compound  symmetry  system  functional  volume [Å³/atom]  measured
LiBGeO₄  I4̄, No. 82  under biaxial strain of -1.2% in the (001) plane  DFT-PBEsol  9.9  unstrained LiBGeO4 (I-4): volume = 9.99 Å³/atom (diffraction)
MgMnCr4O8  I-4m2  -  PBE+U  11.1  -
Ta2NbCN2  Imm2  +1% biaxial strain in the (001) plane  DFT-PBE  11.9  -
C3Si5  C2/c  -  PET-OMAD-S (machine-learned potential)  12.6  -
rock-salt YN  Fm-3m  -0.8% biaxial strain in the (001) plane  DFT (LDA)  13.8  unstrained YN (Fm-3m): volume = 14.65 Å³/atom (diffraction)
Ta2O5  Pmmn  -  DFT-PBE  14.1  Ta2O5 (Pmmm): volume = 12.73 Å³/atom (diffraction)
PbBi₂SnO₆  R3, No. 146  under biaxial strain of +1% in the (101̄0) plane  MACE-MPA-0 (machine-learned potential)  16.6  -
titanium orthosilicate  Cmmm, No. 65  -  RPBE+U  9.6  -
MgY₄ScIr₂  R3̄m, No. 166  -  PET-OMat-S (machine-learned potential)  22.7  -
FeB-type titanium monosilicide  Pnma, No. 62  uniaxial [100] strain of -3.6%  DFT (LDA)  14.0  -
B6O  R-3m  +1.6% uniaxial strain along [1-100]  PET-MAD-S 1.6+D3(BJ) (machine-learned potential)  7.3  unstrained B6O (R-3m): volume = 7.37 Å³/atom (diffraction)
Be₃ZnS₂Te₂  R3m, No. 160  -  DFT-PBE  20.0  -
AlGaAs2  Ima2  -  PET-OMat-S (machine-learned potential)  23.7  -
TaNbV2N4  Pmm2  +3% biaxial strain in the (001) plane  DFT-PBEsol  10.0  -
NbW  P2₁/m, No. 11  at p = 12 GPa  DFT-PBE  16.2  -
LaAlSc₂O₆  P3̄m1, No. 164  -  DFT-PBEsol  13.0  -